We ran PBEsol on V9Mo2 (C2/m) and found that its density of states within about 0.4 eV of the Fermi level is 1.322 states/eV per atom, its shear modulus (Hill average) is 49.19 GPa, its Young's modulus (Hill average) is 136.9 GPa and its Poisson's ratio (Hill average) is 0.392. Experiment gives undoped MoO3 (orthorhombic alpha-MoO3, Pnma) a band gap of 3.2 eV. We ran RS-DDH on Lu substituting for Mo (site 1 of 2) in β′-MoO3 (P21/c) (1 in 8) (remark: doubtful) and found that its calculated widest gap near the Fermi level is 1.897 eV.